{"compound": "2H beta-GaSe", "experiment": "smallest direct gap 1.97 eV (powder, diffuse reflectance)", "method": "PBEsol+D3(BJ)", "calculated minimum direct band gap [eV]": 0.865}
{"compound": "K3Sb", "space_group": "P63/mmc", "system": "(0001) surface, 10.7 Å film", "experiment": "K3Sb (hexagonal, P63/mmc): band gap 1.1 eV (n-type photocathode)", "method": "HSE06@PBE", "calculated minimum direct band gap [eV]": 1.068}
{"compound": "Ga3As2Sb(100) surface", "space_group": "C2", "system": "12.4 Å slab", "method": "HSE06@PBE", "calculated minimum direct band gap [eV]": 1.282}
{"compound": "ZrSiC2(10-10) surface", "space_group": "P63mc", "system": "8.5 Å slab", "method": "HSE06@PBE", "calculated minimum direct band gap [eV]": 1.000}
{"compound": "tetragonal HfO2", "experiment": "HfO2 (monoclinic, P21/c): smallest direct gap 5.61 eV (powder, 300 K, diffuse reflectance)", "method": "LDA", "calculated minimum direct band gap [eV]": 4.556}
{"compound": "rutile SnO2", "space_group": "P42/mnm", "system": "(110) surface, 16.8 Å film", "experiment": "bulk SnO2 (rutile, P42/mnm): band gap 3.8 eV (powder, UV-vis-NIR diffuse reflectance)", "method": "SCAN", "calculated minimum direct band gap [eV]": 1.133}
{"compound": "Sc2CS", "space_group": "P3m1", "system": "(11-20) surface, 5.6 Å film", "method": "HSE06", "calculated minimum direct band gap [eV]": 1.689}
{"compound": "InGaTe5(100) surface", "space_group": "I-4", "system": "7.9 Å slab", "method": "RPBE", "calculated minimum direct band gap [eV]": 1.269}
{"compound": "Mg3ZnCd2Te6", "space_group": "Cm", "system": "(010) surface, 13.6 Å film", "method": "HSE06@PBE", "calculated minimum direct band gap [eV]": 2.487}
{"compound": "LaSO", "space_group": "Cmce", "method": "PBE", "calculated minimum direct band gap [eV]": 1.999}
{"compound": "Al2NP", "space_group": "P3m1", "system": "(11-20) surface, 8.7 Å film", "method": "HSE06", "calculated minimum direct band gap [eV]": 1.958}
{"compound": "GeBiSbTe4", "space_group": "P2/m", "experiment": "GeBiSbTe4 (trigonal, R-3m): band gap 0.2 eV", "method": "rev-vdW-DF2", "calculated minimum direct band gap [eV]": 0.370}
{"compound": "Cs2TiBrICl4(100) surface", "space_group": "I4mm", "system": "14.8 Å slab", "method": "LDA", "calculated minimum direct band gap [eV]": 1.290}
{"compound": "wurtzite CdTe", "space_group": "P63mc", "system": "(10-10) surface, 16.2 Å film", "experiment": "CdTe (wurtzite, P63mc): band gap 1.53 eV (nanostructure, micro-photoluminescence)", "method": "HSE06", "calculated minimum direct band gap [eV]": 1.829}
{"compound": "Bi2Sb4Te9", "space_group": "C2/m", "method": "r2SCAN+D4", "calculated minimum direct band gap [eV]": 0.216}
{"compound": "MgCdCl2Br2", "space_group": "Cm", "system": "2D form, 2L", "method": "PBEsol+D3(BJ)", "calculated minimum direct band gap [eV]": 3.574}
{"compound": "InGaP2(11-20) surface", "space_group": "P3m1", "system": "4.0 Å slab", "experiment": "bulk Ga0.5In0.5P (alloy, F-43m): band gap 1.9 eV (298 K, direct, random alloy (disordered Ga/In))", "method": "HSE06@PBE", "calculated minimum direct band gap [eV]": 2.686}
{"compound": "Pb4SSeTe2", "space_group": "C2/m", "method": "r2SCAN", "calculated minimum direct band gap [eV]": 0.799}
{"compound": "matlockite-type SrFCl(100) surface", "system": "6.2 Å slab", "method": "r2SCAN+D3(BJ)-ATM+SOC", "calculated minimum direct band gap [eV]": 5.947}
{"compound": "ZnSiN2(11-20) surface", "space_group": "R3m", "system": "7.7 Å slab", "method": "LDA", "calculated minimum direct band gap [eV]": 1.299}
{"compound": "GaSb", "system": "(11-20)-cut slab, ca. 8 Å thick", "method": "HSE06", "calculated minimum direct band gap [eV]": 1.833}
{"compound": "beta-Li2SO4", "space_group": "P21/c", "system": "(100) surface, 8.1 Å film", "method": "r2SCAN+D4", "calculated minimum direct band gap [eV]": 6.605}
{"compound": "h-ScN(11-20) surface", "system": "5.5 Å slab", "experiment": "bulk ScN (rock-salt, Fm-3m): smallest direct gap 2.1 eV", "method": "LDA", "calculated minimum direct band gap [eV]": 0.990}
{"compound": "Li3PS2Se2(110) surface", "space_group": "Fmm2", "system": "11.6 Å slab", "method": "HSE06@PBE", "remark": "doubtful: the step to a band edge, which was taken from another method's bands, may not hold here", "calculated minimum direct band gap [eV]": 3.256}